monoclinic potassium hexachlorostannate(IV) by HSE06@PBE => calculated band-gap energy 4.23 eV
Co2Mo in Fd-3m, (001) in-plane biaxial strain of +1.2% by DFT (PBEsol) => density ρ 9.993 g/cc, mean NN distance 2.443 angstrom, distance from cobalt to the closest atom in its first coordination shell 2.316 angstrom, distance from Co to its farthest first-shell neighbor 2.342 angstrom, lattice strain perpendicular to the (001) planes -0.982 %
HgCd2STe2 in Imm2, under uniaxial strain of +1.6% in the [001] direction by WC => elastic strain energy 0.557 meV/atom, uniaxial tensile stress (negative in compression) 0.374 GPa
Nb3Mn3YGe6 in P6mm, ε_biax = +1.6% in the (0001) plane, all other strains zero by optB86b-vdW => electronic DOS in a window of about ±0.4 eV centered on the Fermi energy 0.524 states/eV per atom, near-E_F spin polarization 7.51 %, maximum local spin moment 2.108 μ_B
SnHfS3Se in P3m1 by HSE06@PBE => calculated lowest direct bandgap 2.289 eV
Al2AsP in P3m1, P3m1 ordering, 33% unlike pairs by DFT-LDA => ΔE relative to the P3m1 ordered structure (17% unlike pairs) 0.035 meV/atom
wurtzite zinc(II) oxide by PET-OMat-S (machine-learned potential) => atomic volume 12.4 Å³ per atom [expt.: volume = 11.80 Å³/atom (diffraction)]
orthorhombic potassium niobium oxide by DFT (PBE) => enthalpy of formation -2.55 eV/atom [expt.: formation enthalpy = -1336 kJ/mol (orthorhombic perovskite, powder, 298 K, oxide melt solution calorimetry with thermochemical cycle)]
Co2PtPdO4 in C2/m by SevenNet-l3i5 (machine-learned potential) => min. optical phonon freq. at Γ (imag. as negative) 78.33 cm⁻¹
Pb2RuNbO6 in I4/m by DFT (PBEsol) => enthalpy of formation -1.68 eV/atom
CrAgCs2Cl6 in P-3m1 by DFT (PBE) => atomic volume 31.3 Å³ per atom
YRu4Al8 in I4/mmm, on the lattice of YFe4Al8 by DFT-LDA => electronic DOS in a window of about ±0.4 eV centered on the Fermi energy 0.659 states/eV per atom